Calculated properties

Within HSE, Li2TlNO4 [I-42m, tetragonal] is found to have a calculated smallest direct gap of 4.265 eV.

MgAg2SnSe4 [I-42m] (+1% biaxial strain in the (100) plane) was studied in HSE, where its calculated smallest direct gap equals 1.025 eV, its strain energy per atom equals 0.664 meV/atom and its average in-plane stress (σxx + σyy)/2 (tensile > 0) equals 0.383 GPa.

AuAlSe2 [P42/m] (on the lattice of AgAlSe2) was studied in RS-DDH, where its calculated smallest direct gap equals 4.453 eV.

SnSiGe2 [P-4m2, tetragonal] (under 0.5 GPa pressure) was studied in GGA-PBEsol (remark: doubtful: the gap is so narrow that the bands may be crossed or inverted), where its calculated smallest direct gap equals 0.048 eV.

KLaHf2O6 [P4/mmm, tetragonal] was studied in DD-r2SCANH, where its calculated smallest direct gap equals 6.091 eV.

Within HSE, Zn2SSe [Pmm2] is found to have a calculated smallest direct gap of 2.766 eV.

potassium hydrosulfide [P21/m, monoclinic] was studied in DD-RSH-CAM, where its calculated smallest direct gap equals 6.042 eV.

MgBeC4 [Cmmm, orthorhombic] was studied in HSE, where its calculated smallest direct gap equals 3.694 eV.

hexagonal boron nitride ([0001]–[1-100] shear strain: +1.5%) was studied in DD-PBE0, where its calculated smallest direct gap equals 6.836 eV. Experiment gives BN (hexagonal (layered), P63/mmc) a smallest direct gap of 6.42 eV (film, 300 K, photocurrent excitation spectroscopy).

Within DD-RSH-CAM, Na2CdO2 [I4/mmm, tetragonal] is found to have a calculated smallest direct gap of 4.105 eV.

TiGeO4 [C2/m, monoclinic] was studied in r²SCAN, where its calculated smallest direct gap equals 3.517 eV.

Within evGW@r2SCAN, ScInAl2N4 [C2/m, monoclinic] ((100)-plane biaxial strain: -0.8%) is found to have a calculated smallest direct gap of 3.846 eV.

GaAl4As5 [I-4] was studied in HSE, where its calculated smallest direct gap equals 2.565 eV.

Within B3PW91, Ga3AlPAs3 [R3m] is found to have a calculated smallest direct gap of 2.102 eV.

Zn6S2TeSe3 [P1, triclinic] (uniaxial ε_[001] = +1.5%, ε⊥ = 0) was studied in GLLB-SC, where its calculated smallest direct gap equals 2.262 eV.

Within HSE, Bi2TaNbO8 [P2, monoclinic] is found to have a calculated smallest direct gap of 3.523 eV.

Zn3Se2Te [P3m1] was studied in LC-ωPBE, where its calculated smallest direct gap equals 6.101 eV.

Ti2Pt2PbSi [P-4m2, tetragonal] was studied in HSE, where its calculated smallest direct gap equals 1.307 eV and its hole conductivity effective mass (directional harmonic mean) equals 0.595 mₑ.

Within DD-RSH-CAM, Sn3S2Se4 [P3m1, trigonal] ([0001] axis strained uniaxially by -1%) is found to have a calculated smallest direct gap of 1.851 eV.

Within r²SCAN, AgAlO2 [I-42d] is found to have a calculated smallest direct gap of 1.431 eV.

Within HSE06+D3(BJ), Ge2SSe3 [Pm, monoclinic] (lattice fixed to that of Hf2SSe3) is found to have a calculated smallest direct gap of 1.001 eV.

AlHI [Immm, orthorhombic] (lattice fixed to that of InHI) was studied in GW (G0W0@r2SCAN), where its calculated smallest direct gap equals 2.597 eV.

MgZnCuInS4 [I-4, tetragonal] ([001]–[110] shear strain: +4.5%) was studied in revPBE0, where its calculated smallest direct gap equals 2.926 eV.

NaBeN [P63/mmc, hexagonal] was studied in HSE, where its calculated smallest direct gap equals 2.320 eV.